cubic pyrochlore Ca2Nb2O7, calcium-site silver (Ag_Ca), 1 out of 8 by HSE06 (remark: doubtful) => calculated width of the largest electronic gap close to E_F 1.775 eV [experimental value: undoped Ca2Nb2O7 (phase not stated): band gap 4.3 eV (powder)]
CsKS [P4/nmm, tetragonal] by PBEsol+D3(BJ) => calculated width of the largest electronic gap close to E_F 2.244 eV, calculated E_LUMO − E_HOMO 2.244 eV
ferroelectric LiNbO3 by r2SCANh => calculated width of the largest electronic gap close to E_F 4.902 eV, calculated E_LUMO − E_HOMO 4.902 eV [experimental value: band gap 4.0 eV (approximate value)]
GaAl6As7 [R3, rhombohedral], neutral aluminum monovacancy (V_Al) (site 2 of 2), 56 atoms per supercell by HSE06+SOC => calculated width of the largest electronic gap close to E_F 1.056 eV, total spin magnetic moment of the cell 2.947 μ_B, largest single-site spin moment (m_max) 0.288 μ_B, largest absolute orbital contribution to an atom's magnetic moment 0.006 μ_B
InPO4 [I41/amd, tetragonal] by HSE06 => calculated width of the largest electronic gap close to E_F 5.133 eV, calculated E_LUMO − E_HOMO 5.133 eV [experimental value: InPO4 (orthorhombic, Cmcm): band gap 4.5 eV]
YInO3 [P63cm, hexagonal] by HSE06 => calculated width of the largest electronic gap close to E_F 3.581 eV, calculated E_LUMO − E_HOMO 3.581 eV [experimental value: band gap 3.8 eV (powder, diffuse reflectance edge)]
Rb2AgAuH6 [I4/mmm, tetragonal], gold-site germanium (Ge_Au), 1 out of 4 by HSE06 => calculated width of the largest electronic gap close to E_F 0.559 eV, calculated E_LUMO − E_HOMO 0.000 eV
TaS2H [R3m], P substituting for S (site 1 of 2), 1 in 14 by DD-RSH-CAM => calculated width of the largest electronic gap close to E_F 1.681 eV, calculated E_LUMO − E_HOMO 0.478 eV, total spin magnetic moment of the cell 0.999 μ_B, largest single-site spin moment (m_max) 0.291 μ_B